Computed values

With RPA@PBEsol, we obtain for Ir$_3$Ge (space group Fm-3m) (remark: doubtful: it includes the strain energy of another functional's geometry) a formation enthalpy of 0.38 eV/atom. Calculations on LiBa2RuO6 (space group I4/mmm) (on the lattice of LiSr2RuO6) with DFT-HSE06 yield a DOS within ~0.2 eV of E$_F$ of 0.413 states/eV per atom. With rVV10, we obtain for CO$_2$ phase III a V/N of 13.7 Å³/atom. As measured, CO2 (Pa-3) has a volume of 14.82 Å³/atom (150 K, diffraction). With DFT-HSE06, we obtain for wurtzite MgTe (shear strain of +3.6% between the [1-100] and [11-20] directions) a mean nearest-neighbour distance of 2.788 Å, a shortest bond length from Mg to its first coordination sphere of 2.788 Å and a longest Mg–neighbour distance in the first coordination sphere of 2.804 Å. With DFT-r2SCAN, we obtain for W2Co3Al3 (space group P4mm) a DOS within ~0.2 eV of E$_F$ of 0.751 states/eV per atom. Calculations on Sc$_4$FeAl$_3$ (space group P4/mmm) (under biaxial strain of +1.6% in the (001) plane) with OFR2 (remark: doubtful) yield a strain energy of 3.132 meV atom⁻¹. Calculations on IrRh$_3$ (space group Pm-3m) with DFT-r2SCAN yield an elastic stiffness coefficient c$_{44}$ of 216.7 GPa, a polycrystalline Poisson's ratio ν (Hill average) of 0.253, a longitudinal sound speed in the polycrystalline material of 6.064 km s⁻¹, a v$_t$ (polycrystal) of 3.489 km s⁻¹ and a θ$_D$^el of 479.9 K. With DFT-PBEsol, we obtain for Fe$_5$PtPdNi$_3$ (space group P4mm) a lattice parameter along the a axis of 2.582 Å, a c-axis length of 17.79 Å, a D$_{calc}$ of 10.60 g/cc and a mean nearest-neighbour distance of 2.513 Å.